Computed values

pretulite (scandium phosphate) by rev-vdW-DF2 → unit-cell edge length a 6.601 Å, lattice parameter c 5.817 Å [expt.: a = 6.574, c = 5.791 Å (zircon)]
Tl4Nb2S11 (P-1) by r²SCAN → computed minimum vertical gap between the valence and conduction bands 1.45 eV
BeTe (F-43m), on the r2SCAN structure by r²SCAN0 → computed minimum vertical gap between the valence and conduction bands 5.39 eV [expt.: smallest direct gap = 4.2 eV]
LaPO4 (P21/c) by revPBE+D3 → orientation-averaged shear modulus G 50.4 GPa, polycrystalline elastic modulus E 131 GPa, aggregate Poisson's ratio 0.298, C11 232 GPa, C12 68.2 GPa, C13 65.4 GPa [expt.: shear modulus = 52 GPa (monazite), Young's modulus = 151 GPa (polycrystal), Poisson's ratio = 0.28 (monazite)]
alpha-vanadium pentoxide by RPBE (remark: it relaxed far from the starting structure) → unit-cell edge length a 3.601 Å, length of lattice vector b 11.503 Å, lattice parameter c 6.002 Å [expt.: a = 11.493, b = 3.562, c = 4.369 Å (powder X-ray diffraction, on the paper's own axes)]
cubic Rh2Sm (Fd-3m) by OFR2 → atomic volume 18 Å³/atom [expt.: volume = 17.86 Å³/atom (diffraction)]
H-form phosphorus pentoxide by revTPSS → computed minimum vertical gap between the valence and conduction bands 6.15 eV
monoclinic CoPS3 (cobalt phosphorus trisulfide) (C2/m) by rVV10 → v_L 4.72 km/s, S-wave velocity V_S 2.58 km/s, Debye temperature 281 K
triclinic CuCsS6 (P-1) by r²SCAN+D3 → atomic volume 25 Å³/atom [expt.: volume = 25.24 Å³/atom (diffraction)]
chalcopyrite copper gallium sulfide by r²SCAN0 → C33 120 GPa, C44 54.4 GPa, C66 54.1 GPa
Na2ZnSn2S6 (Fdd2), on the r2SCAN+rVV10 structure by r²SCAN0 → computed minimum vertical gap between the valence and conduction bands 3.77 eV [expt.: band gap = 2.71 eV (orthorhombic)]
B2 RuAl (Pm-3m) by HSE → unit-cell edge length a 2.972 Å [expt.: a = 2.992 Å (quoted from Fleischer et al.)]
hexagonal Na3Sb (P63/mmc) by HSE → computed bandgap 1.0 eV [expt.: band gap = 1.1 eV (hexagonal, Na3As type, n-type)]
BaV2O6·H2O (P212121) by r²SCAN+D4 → bulk modulus B_0 35 GPa
Cr3Ir (Pm-3n) by GGA-PBEsol → spin moment of chromium 0.00 Bohr magnetons
skutterudite iridium triantimonide by PBE0 → heat of formation -0.5 eV/atom [expt.: formation enthalpy = -182 kJ/mol (powder, high-temperature direct synthesis calorimetry)]
HoPO4 (I41/amd) by r²SCAN0 → atomic volume 12 Å³/atom [expt.: volume = 11.86 Å³/atom (diffraction)]
hexagonal Bi2Ge3O9 (P63/m) by rev-vdW-DF2 → orientation-averaged shear modulus G 31.7 GPa, polycrystalline elastic modulus E 78.6 GPa, aggregate Poisson's ratio 0.239, C11 104 GPa, C12 20.2 GPa, C13 32.0 GPa
zirconium tin carbide MAX phase by BLYP → heat of formation -0.7 eV/atom
monoclinic SnBa2CsS4Cl (P21/c) by BEEF-vdW → computed minimum vertical gap between the valence and conduction bands 2.60 eV
chalcopyrite CdGeAs2 (I-42d) by r²SCAN+rVV10, Reuss's bound at 300 K → bulk modulus B_0 62 GPa [expt.: bulk modulus = 69.7 GPa]
rock-salt uranium monoxide by GGA-PBEsol → magnetic moment per atom 0.9 μB per atom
YbTe (Fm-3m) by GGA-PBEsol → orientation-averaged shear modulus G 31.2 GPa, polycrystalline elastic modulus E 75.9 GPa, aggregate Poisson's ratio 0.217, C11 122 GPa, C12 5.9 GPa, C13 5.9 GPa
cubic YB6 (yttrium hexaboride) (Pm-3m) by r²SCAN0 → C33 497 GPa, C44 33.4 GPa, C66 33.4 GPa